{"compound": "Au4GeSb3", "space_group": "Pm-3m, #221", "method": "MN12-SX", "calculated band gap [eV]": 0.00}
{"compound": "francium bismuth antimonide Fr9Bi2Sb", "space_group": "Immm, #71", "method": "DFT-HSE06", "calculated band gap [eV]": 0.18}
{"compound": "vanadium chromium selenide V4CrSe4", "space_group": "I4/m, #87", "method": "DFT-HSE06", "calculated band gap [eV]": 0.77}
{"compound": "Y4As3Bi", "space_group": "Cmmm, #65", "system": "in the Y4Sb3Bi lattice", "method": "DFT-HSE06", "calculated band gap [eV]": 0.00}
{"compound": "barium lanthanum oxide Ba2La2O5", "space_group": "P21/c, #14", "system": "+0.75% equibiaxial strain in (001)", "method": "PBE0", "calculated band gap [eV]": 6.04}
{"compound": "Pb4SnS5", "space_group": "R-3m", "method": "DFT-HSE06", "calculated band gap [eV]": 0.57, "expt.": "Pb0.8Sn0.2S (alloy, Pnma): band gap = 1.22 eV (295 K, diffuse reflectance)"}
{"compound": "Rh-Ni-Al compound Rh5NiAl6", "space_group": "Cmmm, #65", "method": "HSE12", "calculated band gap [eV]": 0.00}
{"compound": "HgInN3O6", "space_group": "R3, #146", "method": "DFT-HSE06", "calculated band gap [eV]": 2.66}
{"compound": "chromium nickel telluride Cr5NiTe8", "space_group": "P2/m, #10", "system": "-1% equibiaxial strain in (001)", "method": "DFT-HSE06", "remark": "doubtful", "calculated band gap [eV]": 0.00}
{"compound": "SnSi2C2", "space_group": "R3m, #160", "method": "DFT (LDA)", "calculated band gap [eV]": 0.00}
{"compound": "TiSb4", "space_group": "Ibam", "system": "on the lattice of TiBi4", "method": "HISS+SOC", "calculated band gap [eV]": 0.00}
{"compound": "niobium sulfide NbS2", "space_group": "R-3m, #166", "system": "under uniaxial strain of -3% in the [11-20] direction, other dimensions fixed", "method": "HISS", "calculated band gap [eV]": 0.00, "expt.": "unstrained NbS2 (phase not stated): band gap = 0 eV (a metal, no gap)"}